According to LDA, TaNbW2 (space group P2/m) (remark: doubtful: it includes the strain energy of another functional's geometry) has a formation energy of 0.0 eV atom⁻¹.
At the SCAN level, monoclinic MoW2C3 (space group No. 8) (remark: doubtful: it includes the strain energy of another functional's geometry) shows a formation energy of -0.1 eV atom⁻¹.
Experimentally, KNbO3 (orthorhombic perovskite, Amm2) has a formation enthalpy of -1336 kJ/mol (powder, 298 K, oxide melt solution calorimetry with thermochemical cycle). At the GGA-PBEsol level, rhombohedral potassium niobate (space group No. 148) (remark: doubtful: it includes the strain energy of another functional's geometry) shows a formation energy of -2.6 eV atom⁻¹.
At the RPBE level, monoclinic GaAlIn2P4 (space group No. 8) (remark: doubtful: it includes the strain energy of another functional's geometry) shows a formation energy of -0.3 eV atom⁻¹.
According to PET-OMAD-S (machine-learned potential), a sheet of PdNb2S6 (space group C2/m) (1 layer) (remark: doubtful: it includes the strain energy of another functional's geometry) has a formation energy of -0.9 eV atom⁻¹.
According to PW91, hexagonal NbTaC2 (space group No. 187) (remark: doubtful: it includes the strain energy of another functional's geometry) has a formation energy of -0.2 eV atom⁻¹.
According to TPSS, Al4P3As (space group Amm2) (remark: doubtful: it includes the strain energy of another functional's geometry) has a formation energy of -0.6 eV atom⁻¹.
According to r²SCAN, a free-standing 2D crystal of monoclinic Zr3Hf2S10 (space group No. 12) (1 layer) (remark: doubtful: it includes the strain energy of another functional's geometry) has a formation energy of -1.8 eV atom⁻¹.
According to PET-OMat-S (machine-learned potential), trigonal Al3Ga4BN4As4 (space group No. 156) has a formation energy of -0.2 eV atom⁻¹.
According to MACE-MPA-0 (machine-learned potential), orthorhombic SnHfSr2O6 (space group No. 53) has a formation energy of -3.0 eV atom⁻¹.
At the LDA level, cubic zirconium oxysulfide shows a formation energy of -2.8 eV atom⁻¹.
At the optB88-vdW level, a free-standing 2D crystal of monoclinic NbS2Cl2 (space group No. 12) (1 layer) shows a formation energy of -1.3 eV atom⁻¹.
According to PET-MAD-S 1.6 (machine-learned potential), Hg2SeTe (space group P3m1) has a formation energy of -0.2 eV atom⁻¹.
According to GGA-PBE, a sheet of SnGeTeSe has a formation energy of -0.2 eV atom⁻¹.
According to PW91, a sheet of Ga6Se3TeS2 (remark: doubtful: it includes the strain energy of another functional's geometry) has a formation energy of -0.6 eV atom⁻¹.
According to GGA-PBE, orthorhombic PbSnSi2Ge4 (space group No. 42) (remark: doubtful: it includes the strain energy of another functional's geometry) has a formation energy of 0.2 eV atom⁻¹.
According to GGA-PBEsol, monoclinic NiCoGeSi (space group No. 11) has a formation energy of -0.5 eV atom⁻¹.
When As2Se3 (P21/c) is measured, the formation enthalpy is -85.9 kJ/mol, or -0.178 eV per atom (at 298 K, by fluorine combustion calorimetry). According to r²SCAN+rVV10, rhombohedral arsenic triselenide (space group No. 166) (remark: doubtful: it includes the strain energy of another functional's geometry) has a formation energy of -0.1 eV atom⁻¹.
At the PBE+D3(BJ) level, monoclinic Bi3SbTe6 (space group No. 8) shows a formation energy of -0.2 eV atom⁻¹.
According to r²SCAN+rVV10, monoclinic VLi6PO8 (space group No. 6) (remark: doubtful: it includes the strain energy of another functional's geometry) has a formation energy of -2.6 eV atom⁻¹.
At the PET-OMat-S (machine-learned potential) level, trigonal AlWTiC (space group No. 164) shows a formation energy of -0.4 eV atom⁻¹.
At the LDA level, HfOS (space group P213) shows a formation energy of -2.9 eV atom⁻¹.
According to optB88-vdW, orthorhombic Ga8PtAg (space group No. 21) (remark: doubtful: it includes the strain energy of another functional's geometry) has a formation energy of -0.1 eV atom⁻¹.
According to GGA-PBEsol, trigonal Ti2HfN3 (space group No. 164) has a formation energy of -1.9 eV atom⁻¹.